{"compound": "indium(III) antimonide (InSb)", "space_group": "Cmcm, No. 63", "method": "PET-OMAD-S (machine-learned potential)", "volume [Å³/atom]": 27.2, "experimental value": "InSb (F-43m): volume 33.98 Å³/atom (diffraction)"}
{"compound": "Co₂Sn₃", "space_group": "P4̄c2, No. 116", "system": "(001) plane strained biaxially by +1%", "method": "MACE-MPA-0 (machine-learned potential)", "volume [Å³/atom]": 18.2}
{"compound": "CoNiInSb", "space_group": "Pmma", "system": "+3% biaxial strain in the (100) plane", "method": "MACE-MPA-0 (machine-learned potential)", "volume [Å³/atom]": 18.0}
{"compound": "CaAgSe2", "space_group": "P4/mmm", "method": "r²SCAN-L", "volume [Å³/atom]": 23.6}